Calculated properties

crystal; space group; system; method; V/N [Å^3/atom]; observed
Zr3LaSrLiO9; P3m1; -; SevenNet-0 (machine-learned potential); 14.8; -
MoW3S8; P-6m2; -; PBE+D3(BJ); 17.4; -
TiSnBa2O6; Amm2; biaxial ε∥ = -1%, (001) plane; PET-MAD-S 1.6 (machine-learned potential); 13.4; -
In2Au; Fm-3m; biaxial ε∥ = -1%, (001) plane; GGA-PBE; 24.7; unstrained In2Au (Fm-3m): volume = 22.91 Å³/atom (diffraction)
WC-type NbN; -; -; MACE-MPA-0 (machine-learned potential); 10.9; volume = 10.44 Å³/atom (diffraction)
TiZrSe4; P2/m; biaxial ε∥ = +3%, (100) plane; LDA; 22.8; unstrained TiZrSe4 (P2/m): volume = 23.13 Å³/atom (diffraction)
AlFeBi2O6; P4/mmm; at 3 GPa; GGA-PBE; 11.0; -
InCdScO4; R3m; at 10 GPa; GGA-PBEsol; 12.9; -
AlGaPAs; Pmm2; -; vdW-DF2; 24.0; -
Al2In4P3Sb3; P3m1; +1.5% axial strain in the [0001] direction; r²SCAN; 28.7; -
W2MoO9; Cmmm; +0.75% uniaxial strain along [010]; GGA-PBE; 15.4; -
HgCaGeSb2; P-6m2; -; r²SCAN; 30.8; -
Pt3PdGe2Si2; Pm; -; SevenNet-0 (machine-learned potential); 16.2; -
OsSbS; P21/c; -; GGA-PBEsol; 18.4; -
rock-salt NaBr; Fm-3m; -; AM05; 27.0; volume = 26.64 Å³/atom (diffraction)
Fe6Co5Ni; Cmmm; -1% biaxial strain in the (001) plane; r²SCAN; 11.3; -
PtSnS2Se2; P3m1; -; MACE-MPA-0+D3(BJ) (machine-learned potential); 22.2; -
InB2As3; P-3m1; -; PBE+D3(BJ); 17.3; -
tetrataenite (FeNi); -; -; GGA-PBEsol; 10.9; volume = 11.49 Å³/atom (diffraction)
NbBiBa2O6; P4/mmm; at 4 GPa; LDA; 15.1; -
Zr5HfN6; P-6m2; -; PET-OMat-S (machine-learned potential); 12.1; -
In5SbAs4; I-4m2; -; r²SCAN; 29.8; -
Au2CdGeSe4; I-42m; -; r²SCAN; 26.1; -
SrCaTi2O6; I-42m; at 4 GPa; GGA-PBEsol; 11.1; -